First-principles data

trigonal Nb₃MoAl₂C₂ [P3m1] by N12 (remark: doubtful: it includes the strain energy of another functional's geometry) => E_f -0.53 eV atom⁻¹
BaSi2 [C2/m] by LDA (remark: doubtful: it includes the strain energy of another functional's geometry) => E_f -0.37 eV atom⁻¹ [experiment: BaSi2 (Pnma): formation enthalpy = -140 kJ/mol, or -0.484 eV/atom (powder, Knudsen effusion vapour pressures)]
Ga3Al3P2As4 [Pm] by r2SCAN => E_f -0.57 eV atom⁻¹
monoclinic In₂Al₃O₈ [C2/m] by r2SCAN => E_f -2.56 eV atom⁻¹
NbPd2Al3 [P4/mmm] by MS-PBEl (remark: doubtful: it includes the strain energy of another functional's geometry) => E_f -0.77 eV atom⁻¹
tetragonal SrNbIr [P4/nmm] by r2SCAN => E_f -0.40 eV atom⁻¹
rhombohedral ordered GeHf₀.₅Ti₀.₅O₃ [R3m] by HSE06 => E_f -2.39 eV atom⁻¹
trigonal SiTe [P3̄m1] by HSE06 (remark: doubtful: it includes the strain energy of another functional's geometry) => E_f 0.05 eV atom⁻¹
tetragonal Ni₂InBi₃ [P4₂/mcm] by PET-OMat-S (machine-learned potential) => E_f 0.01 eV atom⁻¹
AsPTe3 [C2/m] by PBEsol+D3(BJ) (remark: doubtful: it includes the strain energy of another functional's geometry) => E_f 0.13 eV atom⁻¹
Au4Sn2Bi3 [C2/m] by HSE06 (remark: doubtful: it includes the strain energy of another functional's geometry) => E_f 0.00 eV atom⁻¹
tetragonal MgGa₂Se₄ [P4̄2m] by r2SCAN => E_f -0.92 eV atom⁻¹
tetragonal Ag₂WSe₄ [I4̄2m] by optB86b-vdW (remark: doubtful: it includes the strain energy of another functional's geometry) => E_f -0.15 eV atom⁻¹
monoclinic Ni₂CuAl₄ [C2/m] by LDA (remark: doubtful: it includes the strain energy of another functional's geometry) => E_f -0.45 eV atom⁻¹
orthorhombic AgNi₂Pd₂Sn [Imm2] by GAM => E_f -0.09 eV atom⁻¹
cubic TiNiZnIn [F4̄3m] by r2SCAN => E_f -0.23 eV atom⁻¹
trigonal BiSb₃Si₆S₁₈ [P3] by HSE06 => E_f -0.45 eV atom⁻¹
AgSnSb [F-43m] by r2SCAN => E_f 0.12 eV atom⁻¹
tetragonal YCu₄As₂ [P4₂/mnm] by N12 (remark: doubtful: it includes the strain energy of another functional's geometry) => E_f -0.50 eV atom⁻¹
orthorhombic NbSn₂ [Fddd] by LAK (remark: doubtful: it includes the strain energy of another functional's geometry) => E_f 0.01 eV atom⁻¹
SrMgAg2Zn2 [P-3m1] by OFR2 (remark: doubtful: it includes the strain energy of another functional's geometry) => E_f -0.22 eV atom⁻¹
rhombohedral Sr₈Ir₄CoPt₃ [R3m] by r2SCAN (remark: doubtful: it includes the strain energy of another functional's geometry) => E_f -0.46 eV atom⁻¹
Ba2SiTeS3 [Cc] by PBEsol => E_f -1.50 eV atom⁻¹
TaCoTe2 [P21/c], sheet, 1 layer by r²SCAN+rVV10 (remark: doubtful: it includes the strain energy of another functional's geometry) => E_f -0.23 eV atom⁻¹
Ag2HgGeSe4 [I-42m] by SevenNet-0 (machine-learned potential) => E_f -0.22 eV atom⁻¹
monoclinic ordered CaBiO₂I₀.₂₅Br₀.₇₅ [Cm] by PBEsol => E_f -2.02 eV atom⁻¹
Co4Fe4Pd3PtNi4 [C2/m] by r2SCAN => E_f -0.06 eV atom⁻¹
trigonal MgYPt₂Si₂ [P3̄m1] by r2SCAN => E_f -1.02 eV atom⁻¹
orthorhombic TiCu₂Ni₃ [Imm2] by PBEsol => E_f -0.15 eV atom⁻¹
tetragonal Hf₂ZrNi [P4/mmm] by r2SCAN => E_f -0.19 eV atom⁻¹
monoclinic In₃Ga₃P₂As₄ [Pm] by PET-OMat-S (machine-learned potential) => E_f -0.27 eV atom⁻¹
Al2MoO6 [P42/mnm] by LAK (remark: doubtful: it includes the strain energy of another functional's geometry) => E_f -2.77 eV atom⁻¹